{"compound": "Hf2TeSeS2", "system": "sheet, +1% biaxial strain in its plane", "method": "PET-MAD-S 1.6+D3(BJ) (machine-learned potential)", "energy difference ΔE with respect to the unstrained lattice [meV atom⁻¹]": 1.884, "average in-plane stress σ_2D (+ tensile, − compressive) [N/m]": 0.729}
{"compound": "VWO5", "space_group": "Pmn21", "system": "+2.4% biaxial strain in the (001) plane, other dimensions held", "method": "DFT (PBEsol)", "magnetization M [μB/atom]": 0.12}
{"compound": "Sr₂ZrTiO₆", "space_group": "#225", "system": "+2% uniaxial strain along [111]", "method": "DFT (PBEsol)", "theoretical smallest direct gap [eV]": 2.373}
{"compound": "MgZn₂O₃", "space_group": "#36", "system": "Cmc21 order with 33% unlike pairs", "method": "MACE-MPA-0 (machine-learned potential)", "atomic volume [Å^3/atom]": 12.3}
{"compound": "Bi₂STe₂", "space_group": "#160", "method": "HSE06@PBE", "theoretical smallest direct gap [eV]": 0.965, "experiment": "Bi2STe2 (R-3m): band gap = 0.22 eV (polycrystal, from the Seebeck coefficient against temperature)"}
{"compound": "Pb₂BiAsO₆", "space_group": "#123", "method": "DFT (PBEsol)", "crystallographic density D_x [g/cm³]": 9.246, "mean NN distance [angstrom]": 2.166, "unit-cell edge length a [angstrom]": 4.167, "lattice constant c [angstrom]": 8.216, "average distance from the As site to its 2 nearest neighbors [angstrom]": 1.898}
{"compound": "AlB₂P₂As", "space_group": "#156", "method": "r2SCAN meta-GGA", "N(E) within ~0.2 eV of E_F [states/eV per atom]": 0.092}
{"compound": "Ga₂Al₃BN₆", "space_group": "#156", "method": "HSE06 hybrid DFT", "theoretical E_gap [eV]": 4.16}
{"compound": "TiSnS₃Se", "space_group": "#156", "method": "rVV10", "G_VRH [GPa]": 20.12, "Young's modulus (Voigt–Reuss–Hill average) [GPa]": 51.14, "C11 [GPa]": 117.5, "C12 [GPa]": 31.20, "C13 [GPa]": 13.53, "C33 [GPa]": 38.22}
{"compound": "Nb₃W₂Si₃", "space_group": "#193", "method": "DFT (PBE)", "E_f [eV per atom]": -0.43}
{"compound": "Zn₂STe", "space_group": "#156", "system": "+3.38% shear strain between [1-100] and [11-20]", "method": "HSE06 hybrid DFT", "theoretical smallest direct gap [eV]": 1.196}
{"compound": "In₂Ga₃As₅", "space_group": "#160", "system": "+3% biaxial strain in the (0001) plane, other dimensions held", "method": "DFT (PBEsol)", "mean NN distance [angstrom]": 2.524, "min. In–1NN distance [angstrom]": 2.628, "longest center-to-vertex distance in the In coordination polyhedron [angstrom]": 2.662}